Computed values

Compound	Symmetry	System	Theory	Remark	Result	measured
AuAg₂S₂	I4/mmm, tetragonal	(1 0 1) slab, 10.8 Å thick film	SCAN+rVV10	-	work function 5.66 eV	-
CoPd	P-6m2, hexagonal	Al at the Co position (AlCo) (next to 9 Co and 3 Pd), x_Al = 6.25%	r2SCAN	-	density of states within about 0.4 eV of the Fermi level 0.817 states/eV per atom; spin polarisation near the Fermi level -60.83 %; net spin moment of the cell 34.41 μB; largest spin moment on one atom 2.239 μB	-
NiCl₂ (nickel(II) chloride)	P6₃mc, hexagonal	-	r2SCAN+rVV10+SOC	-	hole mass (harmonic mean over directions) 1.176 m_e; largest spin moment on one atom 1.566 μB; largest orbital moment on one atom, in size 0.078 μB	NiCl2 (R-3m): ordered moment = 2.11 μB (for Ni)
AgAu₃Cu₂Ga₄	Amm2, orthorhombic	-	r2SCAN+SOC	doubtful: it includes the strain energy of another functional's geometry	formation energy -0.05 eV/atom	-
TiPtAuCu	I-4m2, tetragonal	(1 0 0) slab, 11.7 Å thick film	r2SCAN	doubtful	density of states within about 0.2 eV of the Fermi level 0.699 states/eV per atom	-
Bi₄Al₃GaO₁₂	P2, monoclinic	-	r2SCAN	-	theoretical band gap 2.69 eV	-
beta-rubidium silanide	-	-	PET-OMAD-S (machine-learned potential)	-	volume 17.0 Å³/atom	-
Ti8CoRhAl6	P1	-	optB86b-vdW	-	density of states within about 0.4 eV of the Fermi level 0.905 states/eV per atom	-
CrCu8	I4/mmm	(110) surface, 10.8 Å film	PBEsol	-	surface energy 1.78 J/m2	-
Ag2TlAsS4	I222	(010) surface, 16.9 Å film	WC	doubtful: it includes the strain energy of another functional's geometry	surface energy 0.20 J/m2	-
Fe2Co8Ni5Pd	Cm	-	EAM (force field)	-	bulk modulus 167 GPa	-
Mn₂Fe	C2/c, monoclinic	(0 0 1) slab, 9.8 Å thick film	vdW-DF-cx	doubtful: it includes the strain energy of another functional's geometry	surface energy 3.55 J/m2	-
Ta₂MoN₃	P-6m2, hexagonal	(11-20) slab, 8.7 Å thick film	HSE06	-	theoretical band gap 0.00 eV	-
AuAg	Pmma, orthorhombic	-	AM05	-	volume 17.1 Å³/atom	-
In₆AsSb₅	P4mm, tetragonal	neutral missing In atom (VIn) (next to 2 In and 4 Sb), supercell size: 24 atoms	HSE06	-	density of states within about 0.4 eV of the Fermi level 0.329 states/eV per atom	-
Ti₃Ni₂Si₄	C2/m, monoclinic	(0 0 1) slab, 13.6 Å thick film	r2SCAN	-	work function 3.85 eV	-
MgGeNb₂O₈	Cm, monoclinic	-	PBEsol	-	theoretical widest gap near the Fermi level 3.179 eV; theoretical gap between filled and empty levels 3.179 eV	-
NbSe2	P63/mmc	-	HSE12s+SOC	-	density of states within about 0.4 eV of the Fermi level 0.529 states/eV per atom	-
Ag4SbSe4	C2/m	-	PBEsol	doubtful	density of states within about 0.2 eV of the Fermi level 0.291 states/eV per atom	-
Fr3Ag3Sb2	R-3m	Cd substituting for Ag, 1 in 12	PET-MAD-S 1.6 (machine-learned potential)	-	substitution energy 0.11 eV	-
MgTeMoO₆	P2₁2₁2, orthorhombic	two-dimensional structure, thickness 1 layer	HSE06	-	theoretical band gap 4.32 eV	-
CsLi₂Br₃	P-4m2, tetragonal	Se at the Br position (SeBr) (4-fold site), 1 out of 24	r2SCAN+rVV10	-	net spin moment of the cell 1 μB; largest spin moment on one atom 0.576 μB	-
In₆GaP₅As₂	Cm, monoclinic	neutral Ga-on-As antisite defect (GaAs) (site 2 of 2), supercell size: 42 atoms	r2SCAN	-	mean outward shift of the defect site's first shell of neighbours -0.011 Å; largest shift of a host atom 0.115 Å	-
ordered CdS₀.₆Te₀.₄	Cm, monoclinic	neutral Cd-on-Te antisite defect (CdTe) (site 1 of 2), relative to the pure elements, supercell of 30 atoms	PBEsol	-	formation energy 2.53 eV	-